Task: estimate the GGA-PBEsol result for LaMgPd2 (space group R-3m).
Answer: density of states within about 0.2 eV of the Fermi level 0.480 states/eV per atom and mean Fermi velocity 5.066 10⁵ m/s

Task: estimate the GGA-PBEsol result for Mn3Pt (space group Pm-3m) (spins 120° order).
Answer: density of states within about 0.2 eV of the Fermi level 0.559 states/eV per atom, mean Fermi velocity 3.194 10⁵ m/s and largest spin moment on one atom 2.484 μB
As measured, Mn3Pt (Pm-3m) has an ordered moment of 3 μB (for Mn, give or take 0.3, at 77 K, by neutron diffraction, on a powder).